Computed values

Task: estimate the PBEsol result for the (001) surface plane of monoclinic Zr2Ti3N5 [C2/m, no. 12] (4.9 Å film).
Answer: work function 2.35 eV

Q: What does r²SCAN give for the (11-20) surface of Ti4C3N [R-3m] (7.6 Å film)?
A: The work function is 3.86 eV.

Task: estimate the LDA result for a 2D form of trigonal CoI2 [P-3m1, no. 164] (4 layers).
Answer: work function 4.77 eV

Q: What does RPBE give for the (11-20) surface of Al2PAs [R-3m] (5.5 Å film)?
A: The work function is 4.49 eV.

Q: What does r2SCAN+D3(BJ) give for substitutional N in a sheet of C (1 in 32)?
A: The work function is 3.49 eV.

Task: estimate the LDA result for a 2D form of trigonal VS2 [P-3m1, no. 164] (4 layers).
Answer: work function 5.75 eV

Q: What does LDA give for the (001) surface of Ru2GeSi [P21] (4.8 Å film)?
A: The work function is 4.98 eV.

Q: What does PBEsol give for the (001) surface plane of orthorhombic WGeSi [Cmcm, no. 63] (11.5 Å film)?
A: The work function is 4.43 eV.

Q: What does r2SCAN+SOC give for the (010) surface of W3GeSi5 [Fmm2] (13.7 Å film)?
A: The work function is 4.28 eV.

When PtSi (Pnma) is measured, the work function is 4.97 eV.
Task: estimate the PBEsol result for the (001) surface plane of MnP-type PtSi (6.0 Å film).
Answer: work function 4.75 eV

In the lab, ZrN (Fm-3m) shows a work function of 3.9 eV.
Q: What does PBE give for the (10-10) surface plane of hexagonal ZrN [P63/mmc, no. 194] (5.5 Å film)?
A: The work function is 3.45 eV.

Q: What does LDA give for a sheet of 1T-CrTe2 [P-3m1] (1 layer)?
A: The work function is 5.28 eV.

Task: estimate the PBE result for the (010) surface plane of orthorhombic TiW [Cmmm, no. 65] (11.4 Å film).
Answer: work function 4.58 eV

In experiments on NbSe2 (P63/mmc), the work function is 5.9 eV.
Task: estimate the LDA result for a 2D form of rhombohedral NbSe2 [R-3m, no. 166] (4 layers).
Answer: work function 5.24 eV

Task: estimate the WC result for the (111) surface plane of L12 Fe3Ni [Pm-3m, no. 221] (8.0 Å film).
Answer: work function 5.04 eV

Task: estimate the PBEsol result for a (110) slab of Cu (about 8 Å thick, with Au for the outermost Cu).
Answer: work function 5.06 eV